Simulation summary

DFT-PBEsol predicts that Mn₃ZnO₇ (No. 148) (remark: not the ground state) has a largest spin moment on one atom of 2.524 μB.
DFT-r2SCAN predicts that NdP (Fm-3m) has a largest spin moment on one atom of 3.037 μB. Measurements on it find an ordered moment of 1.8 μB (cubic, for Nd, 4.2 K).
DFT-r2SCAN gives a C_O center (4-fold site) in post-perovskite magnesium metagermanate (1 in 30) (remark: doubtful: two programs disagree under PBEsol) a largest spin moment on one atom of 1.088 μB.
PBEsol+U gives a substitutional vanadium impurity at the Hf site in Hf₂Ba₃O₇ (No. 139) (1 in 4) a largest spin moment on one atom of 0.970 μB.
DFT-HSE06 predicts that Mn substituting for Ti in corundum-type Ti2O3 (R-3c) (1 in 16) has a largest spin moment on one atom of 4.478 μB.
DFT-r2SCAN predicts that Mg substituting for Na (6-fold site) in Fr2Na3I5 (C2/m) (1 in 9) (remark: doubtful) has a largest spin moment on one atom of 0.564 μB.
DFT-r2SCAN predicts that TbNaS₂ (No. 166) has a largest spin moment on one atom of 5.810 μB.
DFT-PBEsol gives CrVP2O8F2 (P-1) a largest spin moment on one atom of 2.209 μB.
r²SCAN+rVV10 predicts that NiMnSc₂O₆ (No. 14) (remark: not the ground state) has a largest spin moment on one atom of 2.694 μB.
DFT-r2SCAN predicts that In substituting for Zr in ZrO2 (Pca21) (1 in 8) (remark: doubtful: the cell may not be fully relaxed) has a largest spin moment on one atom of 0.189 μB.
PBEsol+SOC predicts that CuAgAsO₄ (No. 82) (remark: doubtful: the moment doesn't fit the electron count, so bands are partly filled on this k-mesh) has a largest spin moment on one atom of 0.526 μB and a largest orbital moment on one atom, in size of 0.110 μB.
AM05 predicts that Al₆Cu₃Ni₂Co (No. 65) (remark: doubtful: the smearing may have much effect on the result) has a largest spin moment on one atom of 0.001 μB.
r²SCAN+rVV10 predicts that a Mo_P center in low-temperature monoclinic bismuth phosphate (1 in 4) (remark: doubtful: the result may have an error that comes from the set-up or the analysis) has a largest spin moment on one atom of 0.486 μB.
DFT-r2SCAN gives Re substituting for Ge in LiNbO3-type ZnGeO3 (R3c) (1 in 8) (remark: doubtful: differences from other cells or methods may come from unequal k-meshes, smearings or other settings) a largest spin moment on one atom of 1.690 μB.
DFT-HSE06 gives Rb4RhO4 (C2/m) a largest spin moment on one atom of 1.711 μB and a median energy of the optical transitions of 7.752 eV.
HISS gives U₂PN₂ (No. 164) a largest spin moment on one atom of 1.251 μB. In experiments on U2PN2 (P-3m1), the ordered moment is 1.7 μB (for U, 4 K, neutron diffraction).
DFT-PBEsol gives the Sn₂Zn₂Eu (100) surface (No. 129) (4.5 Å film) a largest spin moment on one atom of 6.829 μB.
HSEsol gives the PrKS₂ (112̄0) surface (No. 166) (4.1 Å film) (remark: doubtful: differences from other cells or methods may come from unequal k-meshes, smearings or other settings) a largest spin moment on one atom of 1.953 μB.
DFT-r2SCAN gives PtNi₂F₈ (No. 12) (remark: not the ground state) a largest spin moment on one atom of 1.742 μB.
r²SCAN+D3(BJ)-ATM gives the ZrCu₂F₈ (101) surface (No. 97) (9.4 Å film) a largest spin moment on one atom of 0.782 μB.
DFT (LDA) gives the (001) surface of Rb2CuCl2Br2 (Cmce) (10.7 Å film) a largest spin moment on one atom of 0.442 μB.
OFR2 predicts that PuBr3 (Cmcm) has a largest spin moment on one atom of 5.006 μB.
DFT-HSE06 predicts that a Ga_Zn center in Zn₂RbBO₃Br₂ (No. 155) (1 in 8) (remark: doubtful: the result may have an error that comes from the set-up or the analysis) has a largest spin moment on one atom of 0.212 μB.
DFT-HSE06 predicts that a sheet of TiCr3Te8 (R-3m) (2 layers) has a largest spin moment on one atom of 3.225 μB.